Computed values

## ScAgZn2 in Fm-3m, La substituting for Sc, 1 in 8
r2SCAN+SOC results
density of electronic states g(E) within roughly 0.4 eV on either side of the Fermi level: 0.383 states/eV per atom

## TaNb2Si2 in No. 127
PET-OMAD-S (machine-learned potential) results
c44: 111.0 GPa
polycrystalline Poisson's ratio ν (Hill average): 0.268
aggregate compressional wave velocity V_P: 5.922 km/s
transverse sound velocity v_t of the polycrystalline aggregate: 3.332 km/s
Θ_D (elastic): 442.4 K

## kyanite (Al2O5Si), bismuth on the aluminum site (site 4 of 4), 1 out of 8
SevenNet-l3i5+D3(BJ) (machine-learned potential) results
remark: doubtful: the cell isn't fully relaxed
energy of substitution: 6.91 eV

## Ga2AlAs3 in C2, (100) surface, 18.0 Å film
PET-OMAD-S+D3(BJ) (machine-learned potential) results
surface energy per unit area: 1.01 J m-2

## Ti2CrIr in No. 123
PBEsol+DMFT results
largest long-lived d-shell local moment in the paramagnetic state: 0.475 Bohr magnetons
maximum equal-time d-shell moment: 2.037 Bohr magnetons
quasiparticle mass renormalization: 1.337

## CsLiSeO4 in No. 216
HSE06 hybrid DFT results
calculated energy gap: 6.18 eV

## Mg2NiS4 in Imma
DFT (PBEsol) results
density of electronic states g(E) within roughly 0.4 eV on either side of the Fermi level: 0.475 states/eV per atom

## Sc2CuAl in No. 123
vdW-DF3-opt1 results
density of electronic states g(E) within roughly 0.4 eV on either side of the Fermi level: 0.746 states/eV per atom

## V3Ni2Ir in No. 12
r2SCAN meta-GGA results
formation energy from the elements: -0.34 eV per atom

## SrAg2Al2 in No. 139, (100)-oriented surface, 8.7 Å film
SCAN+rVV10 results
vacuum work function: 3.60 eV

## Ba2La2ZnW2O12 in R-3, neutral La interstitial, 38-atom cell
HSEsol results
calculated max. energy gap near E_F: 2.467 eV
calculated energy gap between occupied and unoccupied states: 1.115 eV
net spin magnetic moment per cell: 1 Bohr magnetons
maximum spin magnetic moment on a single atom: 0.266 Bohr magnetons
lab value: undoped Ba2La2ZnW2O12 (R-3): band gap 3.75 eV (powder, diffuse reflectance)

## Fr2TaOCl5 in I4mm, (100) surface, 10.6 Å film
HSE06 hybrid DFT results
E_vac − E_CBM: 3.56 eV

## Ca3IrAl3Si2 in P-62m, (10-10) surface, 5.9 Å film
rMS-RPBEl results
density of electronic states g(E) within roughly 0.2 eV on either side of the Fermi level: 1.161 states/eV per atom

## tetragonal SrHfO3, substitutional Na on the Sr site (Na_Sr), 1 in 6
r2SCAN meta-GGA results
remark: doubtful: the cell, or its vacuum, may be too small for this result
average distance from the dopant site to its 8 nearest neighbors: 2.782 angstrom

## TaW2Mo in P4mm, (110) surface, 4.5 Å film
WC results
remark: doubtful: it includes the strain energy of another functional's geometry
surface energy per unit area: 3.30 J m-2

## YZn2Ge2 in No. 63, (110)-oriented surface, 7.8 Å film
r2SCAN+SOC results
vacuum work function: 4.17 eV

## PbCdSnS3 in No. 156, (11-20)-oriented surface, 4.0 Å film
r2SCAN meta-GGA results
ionization energy: 5.24 eV

## Al5InGa6O18 in No. 1
r2SCAN meta-GGA results
remark: doubtful
hole effective mass (harmonic mean over directions): 4.648 m_e

## HgIn4P4S in R3m, (11-20) surface, 6.2 Å film
HLE17 results
ionization energy: 6.55 eV

## YRh2Ga2, (100) thin film, about 8 Å thick (on the ordered crystal's own axes)
OFR2 results
vacuum work function: 3.98 eV

## SnGeSeTe in No. 6
r2SCAN0+SOC results
calculated max. energy gap near E_F: 0.690 eV
calculated energy gap between occupied and unoccupied states: 0.690 eV

## InAl6Sb7 in No. 160, substitutional Si on the Sb site (Si_Sb) (site 2 of 7), 3.57% Si
HSE06 hybrid DFT results
calculated max. energy gap near E_F: 1.502 eV
calculated energy gap between occupied and unoccupied states: 0.000 eV

## TiWCu in No. 129, (100)-oriented surface, 4.7 Å film
vdW-DF results
density of electronic states g(E) within roughly 0.2 eV on either side of the Fermi level: 1.048 states/eV per atom

## La2Ni4AuSb3 in P-4m2, Cd substituting for Au, 1 in 4
WC results
remark: doubtful: it includes the strain energy of another functional's geometry
energy of substitution: 0.27 eV

## CaBi2ZrO6 in No. 146, substitutional Cd on the Bi site (Cd_Bi) (site 2 of 2), 1 in 8
HISS results
calculated max. energy gap near E_F: 4.309 eV
calculated energy gap between occupied and unoccupied states: 0.000 eV
net spin magnetic moment per cell: 1 Bohr magnetons
maximum spin magnetic moment on a single atom: 0.088 Bohr magnetons

## TiPdAl in P63/mmc
EAM (force field) results
c44: 12.93 GPa
polycrystalline Poisson's ratio ν (Hill average): 0.372
aggregate compressional wave velocity V_P: 4.638 km/s
transverse sound velocity v_t of the polycrystalline aggregate: 2.091 km/s
Θ_D (elastic): 273.1 K

## MgZn5O6 in No. 3, substitutional Al on the Zn site (Al_Zn) (site 1 of 3), 1 in 10
DFT (PBEsol) results
calculated max. energy gap near E_F: 1.018 eV
calculated energy gap between occupied and unoccupied states: 0.000 eV

## TaRu3Si2 in No. 123, (101)-oriented surface, 11.1 Å film
optB88-vdW results
vacuum work function: 4.63 eV

## UN2 in Fm-3m, (111) surface, 15.1 Å film
LDA+SOC results
E_vac − E_CBM: 5.01 eV

## CaIr2In7 in No. 139
DFT (PBEsol) results
bulk elastic modulus: 77 GPa

## Hf3ZrMn2GaSb2 in No. 38
HISS results
remark: not the ground state; doubtful: it relaxed to a cell whose proportions differ from the given one's by over 8%
density of electronic states g(E) within roughly 0.4 eV on either side of the Fermi level: 0.321 states/eV per atom
near-E_F spin polarization: 12.80 %
maximum spin magnetic moment on a single atom: 4.514 Bohr magnetons

## ZrCr2Al4 in I4/mmm
SevenNet-l3i5 (machine-learned potential) results
remark: without LO-TO splitting
highest phonon wavenumber at q = 0 (without LO–TO splitting): 445 cm-1